- Ca2FeO3Cl [P4/nmm], (001) in-plane biaxial strain of -2%: r²SCAN atomic volume 14 Å^3/atom [lab value: unstrained Ca2FeO3Cl (P4/nmm): volume = 14.44 Å³/atom (diffraction)]
- Ta5Cr2 [R-3m], (0001) in-plane biaxial strain of +1.5%: r²SCAN atomic volume 16 Å^3/atom